Simulation summary

With DFT-r2SCAN, we obtain for FeMnV₂ in P4/mmm (remark: doubtful) a volume per atom of 13.2 Å³/atom. Calculations on Al₂CuS₄ in R3m with PBE+D3(BJ) yield a volume per atom of 18.4 Å³/atom. With DFT-PBEsol, we obtain for GaCo₃ in P6₃/mmc a volume per atom of 11.0 Å³/atom. With DFT-PBEsol, we obtain for Y2ScAlO6 in R3 a volume per atom of 12.0 Å³/atom. Calculations on PbInNb₆ in Pm3̄ with DFT-PBEsol yield a volume per atom of 18.4 Å³/atom. Calculations on magnesia (MgO) in Fm3̄m with CHGNet 0.3.0 (machine-learned potential) yield a volume per atom of 9.6 Å³/atom. In the lab, MgO (Fm-3m) shows a volume of 9.34 Å³/atom (diffraction). Calculations on NiO8ICl in R3 with r2SCAN+rVV10 yield a volume per atom of 13.7 Å³/atom. Calculations on Al5GaP3As3 in Cm with GFN1-xTB (tight binding) yield a volume per atom of 21.7 Å³/atom. Calculations on Zr₂SrBaO₆ in P4/mmm with DFT-PBEsol yield a volume per atom of 14.4 Å³/atom. Calculations on MnP-type palladium monosilicide in Pnma with DFT-PBEsol yield a volume per atom of 14.5 Å³/atom. In experiments on PdSi (Pnma), the volume is 14.65 Å³/atom (diffraction). Calculations on zinc-blende scandium mononitride with DFT-r2SCAN yield a volume per atom of 14.6 Å³/atom. Experiment gives ScN (Fm-3m) a volume of 11.39 Å³/atom (diffraction). Calculations on Co in Fm-3m with SevenNet-0 (machine-learned potential) yield a volume per atom of 10.9 Å³/atom. In experiments on Co (Fm-3m), the volume is 11.17 Å³/atom (diffraction). With EAM (force field), we obtain for hcp Ni in P63/mmc a volume per atom of 11.0 Å³/atom. As measured, Ni (Fm-3m) has a volume of 10.94 Å³/atom (293 K, diffraction). With DFT-PBEsol, we obtain for InY₂N₃ in Pmmm a volume per atom of 13.8 Å³/atom. Calculations on Zr₆PbSnO₈F₁₂ in F4̄3m with DFT-PBEsol yield a volume per atom of 11.5 Å³/atom. With PET-OMAD-S (machine-learned potential), we obtain for Tl₃AsSeS₂ in Cm a volume per atom of 26.5 Å³/atom. With rigid-ion Morse (force field), we obtain for GeSiO₄ in Pmn2₁ a volume per atom of 8.9 Å³/atom. With r2SCAN+rVV10, we obtain for Sn₅MgO₆ in Pmm2 a volume per atom of 17.1 Å³/atom. Calculations on Au5Bi in R32 with DFT (LDA) yield a volume per atom of 18.2 Å³/atom. With DFT-PBE, we obtain for HfZrNbN3 in P3m1 a volume per atom of 11.6 Å³/atom. Calculations on cubic perovskite strontium zirconium oxide with MACE-MPA-0 (machine-learned potential) yield a volume per atom of 14.8 Å³/atom. Experimentally, SrZrO3 (Pnma) has a volume of 13.79 Å³/atom (diffraction). With DFT-r2SCAN, we obtain for ferroelectric orthorhombic zirconium oxide a volume per atom of 11.4 Å³/atom. Experiment gives it a volume of 11.28 Å³/atom (diffraction). Calculations on CdCl2-type cadmium(II) bromide in R3̄m with PBE+D3(BJ) yield a volume per atom of 29.1 Å³/atom. Calculations on GeSi₂N₄ in P2₁/m with DFT-PBEsol yield a volume per atom of 11.2 Å³/atom.